First-principles data

C2HfTi (R3m), point defect N_C (site 8 of 8), 4.17% N by DFT-r2SCAN → unit-cell parameter a 3.181 Å, length of lattice vector c 61.93 Å, ⟨d⟩ from the doped site to its 6 NNs 2.292 Å, ΔV/V (per-atom volumes) -0.262 %
MgTiF6 (R-3), Bi substituting for Mg, 1 in 4 by MS1 → net magnetic moment of the simulation cell (spin only) 1 Bohr magnetons, maximum site-projected spin moment 0.323 Bohr magnetons
Ga2RhSc3 (P4/mmm) by DFT-r2SCAN → cell volume per atom 18.0 A^3/atom
Cr2Rh3Zn (P4/mmm) by optB86b-vdW → density of states N(E) averaged over approximately EF ± 0.2 eV 1.080 states/eV per atom, DOS spin polarization near EF 80.24 %, maximum site-projected spin moment 2.281 Bohr magnetons
AgK2Rb3Sb2 (R-3m) by sX-LDA → theoretical bandgap 0.87 eV
GeO2, (001) film, about 10 Å thick, with Se for the outermost O by DFT-HSE06 → ionisation energy 7.20 eV
Ca2O5W (001) (C2), 16.1 Å film by DFT-r2SCAN → surface formation energy 0.68 J/m2
BaCd2Cs2Te4 (010) (C2/m), 4.7 Å film by HSE12 → EA 1.90 eV
GeLaRuSi2 (I4mm), point defect Sr_La, 1 in 9 by SOGGA → density of states N(E) averaged over approximately EF ± 0.4 eV 0.385 states/eV per atom
YRh2Bi2 (Pmmn) by DFT-HSE06 → density of states N(E) averaged over approximately EF ± 0.4 eV 0.445 states/eV per atom
Mo8Ti (010) (C2/m), 8.8 Å film by DFT-PBEsol → theoretical bandgap 0.00 eV
CGeRu2Y (Cmcm), neutral point defect Ru_Ge, 30-atom cell by DFT-r2SCAN → average outward displacement of the defect's nearest neighbors -0.030 Å, maximum displacement of a host atom from its unrelaxed position 0.100 Å
Sr4Hf3ZrO12 (P-1), N substituting for O (site 6 of 6), 1 in 24 by DFT-HSE06 → theoretical widest band gap in the vicinity of the Fermi level 2.393 eV, theoretical energy gap between occupied and unoccupied states 2.322 eV, net magnetic moment of the simulation cell (spin only) 1 Bohr magnetons, maximum site-projected spin moment 0.707 Bohr magnetons
GeO4Ti (Cmmm) by r²SCAN+SOC → theoretical widest band gap in the vicinity of the Fermi level 1.712 eV, theoretical energy gap between occupied and unoccupied states 1.712 eV
Au2Cu (I4/mmm), point defect Hg_Au, 1 in 18 by PET-MAD-S 1.6 (machine-learned potential) (remark: doubtful: it relaxed to a cell whose proportions differ from the given one's by over 8%) → energy of substitution 0.33 eV
CHfNTa (11-20) (P3m1), 6.2 Å film by DFT-r2SCAN → density of states N(E) averaged over approximately EF ± 0.2 eV 0.495 states/eV per atom
HfS3Se7Sn4 (P3m1), point defect Bi_Sn (site 3 of 4), 1 in 12 by r²SCAN+rVV10 → unit-cell parameter a 3.774 Å, length of lattice vector c 30.78 Å, ⟨d⟩ from the doped site to its 6 NNs 2.792 Å, ΔV/V (per-atom volumes) 0.861 %
Ag4BaMg2Zn (R-3m), point defect Au_Ag (13-fold site), 1 in 16 by DFT-HSE06 → density of states N(E) averaged over approximately EF ± 0.4 eV 0.366 states/eV per atom
BaTiS4 (C2/c), (001) surface, 11.1 Å film by DFT-HSE06 → EA 3.62 eV
Zr4N5 (I4/m) by DFT-r2SCAN → unit-cell parameter a 7.261 Å, length of lattice vector c 4.458 Å, calculated density 6.145 g/cm³, mean distance to the closest neighbouring atom 2.188 Å, minimum distance between any two atoms 2.183 Å
GaRhSe3, sheet by SCAN → EA 4.69 eV
Hf2MnAu9 (P4/mmm) by DFT-r2SCAN → unit-cell parameter a 4.192 Å, length of lattice vector c 12.33 Å, calculated density 16.74 g/cm³, mean distance to the closest neighbouring atom 2.919 Å, avg. distance from Hf to its 12 NNs 2.951 Å
CoNb2Ni3 (10-10) (P6_3/mmc), 12.3 Å film by DFT-PBEsol → surface formation energy 2.67 J/m2
Pt2RbS3 (R-3m) by DFT-HSE06 → theoretical bandgap 2.27 eV
Fe4Sn6Y, (001) film, about 9 Å thick (on the ordered crystal's own axes) by DFT (LDA) → theoretical bandgap 0.00 eV
Al2Sc (10-10) (P6_3/mmc), 4.6 Å film by optB88-vdW (remark: doubtful: it includes the strain energy of another functional's geometry) → surface formation energy 1.35 J/m2
BaSn2Te3 (Pmc21) by PET-MAD-S 1.6 (machine-learned potential) → isotropic shear modulus μ (Hill approximation) 15.42 GPa, Young's modulus (Voigt–Reuss–Hill average) 39.15 GPa, ν_VRH 0.270, aggregate compressional wave velocity VP 2.905 km s⁻¹, S-wave velocity of the polycrystalline material 1.631 km s⁻¹, ΘD (elastic) 163.4 K
RuCo2PtAl4 (P4/mmm) by DFT-PBEsol → cell volume per atom 12.6 A^3/atom
IrTiV2 (110) (Ama2), 9.8 Å film by DFT-PBEsol → work function 4.12 eV
Ge2Nb2Ta (P4/mbm), point defect As_Ge, 1 in 12 by PET-OMAD-S (machine-learned potential) → energy of substitution 0.05 eV
wolframite-type NbO4Sc (P2/c) by DFT (LDA) → theoretical widest band gap in the vicinity of the Fermi level 3.502 eV, theoretical energy gap between occupied and unoccupied states 3.502 eV [expt.: band gap = 4.8 eV (monoclinic wolframite-type, powder, UV-vis diffuse reflectance)]
Br2ClY (C2/m), sheet, 1 layer by HISS → ionisation energy 8.94 eV